{"formula": "Zr2Te", "sg": "P63/mmc", "xc": "HSE03", "N(E) within ~0.2 eV of E_F [states/eV per atom]": 0.372}
{"formula": "S", "sg": "P21/c, no. 14", "case": "uniaxially strained by -3.6% along [001], zero transverse strain", "xc": "HSE06+D3", "average distance from each atom to its closest neighbor [angstrom]": 2.034, "minimum first-shell distance around S [angstrom]": 2.030, "maximum distance from S to its first-shell neighbors [angstrom]": 2.053}
{"formula": "MnPd2", "sg": "Pnma, no. 62", "xc": "TM", "remark": "doubtful: it includes the strain energy of another functional's geometry", "formation energy from the elements [eV per atom]": -0.27}
{"formula": "ordered Al0.5Ga0.5Te", "sg": "Cm, no. 8", "case": "under biaxial strain of -1.5% in the (001) plane", "xc": "TM", "remark": "doubtful", "electron effective mass m* [m₀]": 0.28}
{"formula": "C7H5P", "sg": "Pc, no. 7", "xc": "HSE06+D3", "density ρ [g/cm^3]": 1.235, "average distance from each atom to its closest neighbor [angstrom]": 1.163, "lattice constant a [angstrom]": 4.029, "cell length b [angstrom]": 5.758, "lattice constant c [angstrom]": 14.00, "conventional unit cell angle β [°]": 95.73}
{"formula": "Cd4Mg3S6Se", "sg": "R3m, no. 160", "xc": "PET-MAD-S 1.6 (machine-learned potential)", "remark": "without LO-TO splitting", "highest-frequency Γ mode without LO–TO splitting [1/cm]": 390}
{"formula": "C5H5N3O", "sg": "P-1, no. 2", "case": "external pressure of 2 GPa", "observed": "C5H5N3O (P-1) at ambient pressure: volume 9.62 Å³/atom (122 K, diffraction)", "xc": "vdW-DF3-opt1", "cell volume per atom [Å³ per atom]": 8.2}
{"formula": "YNiGe", "sg": "P63/mmc, no. 194", "xc": "r2SCAN", "N(E) within ~0.2 eV of E_F [states/eV per atom]": 0.954}
{"formula": "Sc2TeN", "sg": "P4/mmm, no. 123", "xc": "r2SCAN", "density ρ [g/cm^3]": 5.033, "average distance from each atom to its closest neighbor [angstrom]": 2.671, "lattice constant a [angstrom]": 3.782, "lattice constant c [angstrom]": 5.341, "N-site bond length averaged over the 6 nearest neighbours [angstrom]": 2.673}
{"formula": "C15Bi2O15W3", "sg": "P-1, no. 2", "xc": "DD-PBE0+SOC", "calculated E_g [eV]": 2.95}
{"formula": "Cr2SbTe6", "sg": "P-31m", "xc": "LDA", "total magnetic moment per atom [Bohr magnetons per atom]": 0.49}
{"formula": "Sr2AlNbO6", "sg": "Fm-3m, no. 225", "case": "+3% biaxial strain in (001), no Poisson relaxation", "xc": "M06-2X", "calculated minimum direct energy gap [eV]": 7.767}
{"formula": "Mg8SeTe7", "sg": "Fmm2", "case": "-1.5% biaxial strain in the (100) plane", "xc": "HSE06", "calculated E_g [eV]": 3.16}
{"formula": "ordered Mg0.75Zn0.25Se0.75Te0.25", "sg": "Pmm2, no. 25", "xc": "mTASK", "calculated E_g [eV]": 3.69}
{"formula": "Mo2Ag2CoAl3", "sg": "P4mm, no. 99", "xc": "HISS", "N(E) within ~0.2 eV of E_F [states/eV per atom]": 0.241, "spin polarisation of the electronic states near the Fermi level [%]": -10.00, "largest single-site spin moment (m_max) [μB]": 2.524}
{"formula": "C2H6Zn", "sg": "P21/c, no. 14", "xc": "vdW-DF3-opt2", "formation energy from the elements [eV per atom]": -0.04}